First-principles data

Ca₂NbN₃ in Cmc2₁, orthorhombic
functional: PBEsol
computed widest gap in the density of states around EF: 2.704 eV
computed HOMO-LUMO gap: 2.704 eV

KP in P2₁2₁2₁, orthorhombic
functional: HSE06
computed widest gap in the density of states around EF: 1.760 eV
computed HOMO-LUMO gap: 1.760 eV

hexagonal GaP, Zn_Ga, 1 in 18
functional: PBEsol
computed widest gap in the density of states around EF: 1.296 eV
computed HOMO-LUMO gap: 0.000 eV
experiment: GaP (wurtzite, P63mc): band gap 2.13 eV (nanostructure, 4 K)

In₂GaAl₄P₇ in Imm2, orthorhombic, Tl_In, 1 in 4
functional: LDA
computed widest gap in the density of states around EF: 1.178 eV
computed HOMO-LUMO gap: 1.178 eV

KBO₂ in R3̄c, rhombohedral, neutral V_B, 48-atom cell
functional: LDA
remark: doubtful
computed widest gap in the density of states around EF: 2.160 eV

BaSrPtO₃ in C2/m, monoclinic, Cl_O (site 2 of 3), 1 in 18
functional: HSE06
computed widest gap in the density of states around EF: 1.638 eV
computed HOMO-LUMO gap: 0.000 eV

chalcopyrite AgAlSe₂, Cd_Ag, 1 in 10
functional: r2SCAN
computed widest gap in the density of states around EF: 1.603 eV
computed HOMO-LUMO gap: 0.000 eV
experiment: undoped AgAlSe2 (chalcopyrite, I-42d): band gap 2.55 eV

LaS₂ in Pnma, orthorhombic
functional: evGW@r2SCAN
computed widest gap in the density of states around EF: 1.622 eV
computed HOMO-LUMO gap: 1.622 eV

ScAuSnS₂Se in Cmcm, orthorhombic, Br_Se, 1 in 6
functional: PBEsol
computed widest gap in the density of states around EF: 0.231 eV
computed HOMO-LUMO gap: 0.000 eV

SrHOBr in C2/m, monoclinic, S_O, 1 in 8
functional: DD-RSH-CAM
computed widest gap in the density of states around EF: 6.861 eV
computed HOMO-LUMO gap: 6.861 eV

Ag2In2S3Se in C2
functional: N12-SX
computed widest gap in the density of states around EF: 1.350 eV
computed HOMO-LUMO gap: 1.350 eV

MgCd5S5Se in P3m1, I substituting for Se, 1 in 4
functional: HSE06
computed widest gap in the density of states around EF: 2.076 eV
computed HOMO-LUMO gap: 0.000 eV

Sr₆SeTe₅ in C2/m, monoclinic, neutral Se_Te (site 3 of 3), 36-atom cell
functional: PBEsol
computed widest gap in the density of states around EF: 1.639 eV
computed HOMO-LUMO gap: 1.639 eV

Mg2MnO3 in C2/m, Li substituting for Mg, 1 in 8
functional: HSE06
remark: doubtful
computed widest gap in the density of states around EF: 2.137 eV

YHSe2, sheet
functional: HSEsol
computed widest gap in the density of states around EF: 2.622 eV
computed HOMO-LUMO gap: 2.622 eV

Bi₂InSe₄I in C2/m, monoclinic
functional: GW (G0W0@r2SCAN)
computed widest gap in the density of states around EF: 1.837 eV
computed HOMO-LUMO gap: 1.837 eV

chalcopyrite CuAlTe₂, Ru_Cu, 1 in 8
functional: AK13
computed widest gap in the density of states around EF: 1.474 eV
computed HOMO-LUMO gap: 1.474 eV
experiment: undoped CuAlTe2 (I-42d): band gap 2.06 eV

Sc2TaNbO8 in Immm
functional: PBEsol
computed widest gap in the density of states around EF: 2.239 eV
computed HOMO-LUMO gap: 2.239 eV

BaAl₄O₇ in C2/c, monoclinic, Zn_Al (site 2 of 2), 1 in 8
functional: EV93
computed widest gap in the density of states around EF: 4.368 eV
computed HOMO-LUMO gap: 0.000 eV

Al₇P₅As₂ in Cm, monoclinic
functional: HSE06
computed widest gap in the density of states around EF: 2.110 eV
computed HOMO-LUMO gap: 2.110 eV

Ga4PAs2Sb in P-42m, neutral P-on-As antisite, 32-atom cell
functional: DD-r2SCANH
computed widest gap in the density of states around EF: 0.890 eV
computed HOMO-LUMO gap: 0.890 eV

Al₆PAs₅ in C222, orthorhombic
functional: PBEsol
computed widest gap in the density of states around EF: 1.263 eV
computed HOMO-LUMO gap: 1.263 eV

ordered Cs₀.₅Rb₁.₅CdSn in Pm, monoclinic, neutral V_Rb (site 1 of 3), 32-atom cell
functional: B1WC
remark: doubtful: the k-mesh, or the interpolation on it, may be too coarse
computed widest gap in the density of states around EF: 0.311 eV

ordered InP₀.₅As₀.₅ in Cm, monoclinic
functional: r2SCAN+D3(BJ)
computed widest gap in the density of states around EF: 0.603 eV
computed HOMO-LUMO gap: 0.603 eV